DFT results

At the DFT-PBE level, Ga4Sb3As (R3m) shows a volume per atom of 29.0 A^3/atom.
At the DFT-PBEsol level, Re2HgGa (P4/mmm) shows a volume per atom of 15.7 A^3/atom.
According to PET-OMat-S (machine-learned potential), Sc2NiFeO6 (R3) has a volume per atom of 11.0 A^3/atom.
According to DFT-r2SCAN, Ga2PAs (P3m1) has a volume per atom of 21.5 A^3/atom.
According to DFT-PBE, WMoAl10 (P312) (uniaxial strain ∥ [1-100]: +1%) has a volume per atom of 15.6 A^3/atom.
According to DFT-r2SCAN, L10 NiCu has a volume per atom of 10.9 A^3/atom.
According to DFT-PBEsol, TiWNi3Al3 (R3m) has a volume per atom of 13.1 A^3/atom.
At the PET-OMat-S (machine-learned potential) level, GeSi11 (C2) shows a volume per atom of 20.6 A^3/atom.
At the PET-OMAD-S (machine-learned potential) level, Nb4AlC3 MAX phase ((11-20) plane strained biaxially by -0.75%) shows a volume per atom of 12.6 A^3/atom.
According to GFN1-xTB (tight binding), 2H-WSe2 (P63/mmc) (-3% biaxial strain in the (0001) plane) has a volume per atom of 17.9 A^3/atom. In the lab, unstrained WSe2 (P63/mmc) shows a volume of 20.15 Å³/atom (diffraction).
According to DFT-PBE, hcp rhodium metal (P6_3/mmc) (uniaxial strain ∥ [0001]: +1%) has a volume per atom of 14.1 A^3/atom. As measured, unstrained Rh (Fm-3m) has a volume of 13.75 Å³/atom (diffraction).
According to PBE+D4, K2NaGaP2 (Ibam) (uniaxial strain ∥ [010]: -1.5%) has a volume per atom of 25.1 A^3/atom. When unstrained K2NaGaP2 (Ibam) is measured, the volume is 25.56 Å³/atom (diffraction).
According to DFT-r2SCAN, ζ′-Au5Sn ((0001) plane strained biaxially by +1.5%) (remark: doubtful: the k-mesh, or the interpolation on it, may be too coarse) has a volume per atom of 18.6 A^3/atom. Experiment gives unstrained Au5Sn (R32) a volume of 17.88 Å³/atom (diffraction).
According to DFT (LDA), GaAl3O6 (R-3) has a volume per atom of 9.1 A^3/atom.
At the WC level, WMoO6 (P21) shows a volume per atom of 13.6 A^3/atom.
At the DFT-PBEsol level, In2GaAlN4 (P3m1) ((0001) plane strained biaxially by +1%) shows a volume per atom of 13.3 A^3/atom.
According to PBE+D3(BJ), HfZrCl8 (P2) (+0.75% biaxial strain in the (001) plane) has a volume per atom of 27.8 A^3/atom.
At the DFT-PBEsol level, RhAl3 (Pm-3m) (+1% uniaxial strain along [111]) shows a volume per atom of 14.3 A^3/atom.
According to DFT-PBE, ZrRuN2 (P4/mmm) has a volume per atom of 11.1 A^3/atom.
At the rigid-ion Morse (force field) level, TiGeSiO6 (P2) (uniaxial strain ∥ [010]: -1%) shows a volume per atom of 16.6 A^3/atom.
According to PET-MAD-S 1.6 (machine-learned potential), TiVZn6 (P4/mmm) (uniaxial strain ∥ [110]: +1%) has a volume per atom of 14.0 A^3/atom.
At the DFT-r2SCAN level, MgInGaSnN4 (Pm) shows a volume per atom of 13.6 A^3/atom.
At the PET-OMAD-S+D3(BJ) (machine-learned potential) level, InGaSe2 (R3m) (+1.5% uniaxial strain along [1-100]) shows a volume per atom of 25.1 A^3/atom.
At the MEAM (force field) level, Co3Pd (Imm2) (-1.2% biaxial strain in the (010) plane) shows a volume per atom of 12.2 A^3/atom.
At the DFT-PBE level, Ag2CuSn (Pm) shows a volume per atom of 18.0 A^3/atom.
At the DFT (LDA) level, indium fluoride (P-3m1) (at a pressure of 12 GPa) shows a volume per atom of 11.4 A^3/atom. In the lab, InF3 (R-3c) at ambient pressure shows a volume of 15.19 Å³/atom (diffraction).
According to DFT-PBEsol, Sr3Hf2SnO9 (P-3m1) (+1.6% biaxial strain in the (0001) plane) has a volume per atom of 13.9 A^3/atom.
According to PET-OMAD-S (machine-learned potential), In4Ga3AlN8 (Pm) ((001) plane strained biaxially by -1%) has a volume per atom of 13.0 A^3/atom.
At the DFT-r2SCAN level, NaH2P3O9 (P-1) shows a volume per atom of 10.1 A^3/atom.
According to DFT-PBEsol, CaZn3O4 (Amm2) has a volume per atom of 13.6 A^3/atom.
At the PET-OMat-S (machine-learned potential) level, MoRu9 (P-6m2) ((0001) plane strained biaxially by -1%) shows a volume per atom of 13.8 A^3/atom.
At the DFT-PBEsol level, rhombohedral PZO (R3m) shows a volume per atom of 14.5 A^3/atom. Measurements on PbZrO3 (Pbam) find a volume of 14.27 Å³/atom (100 K, diffraction).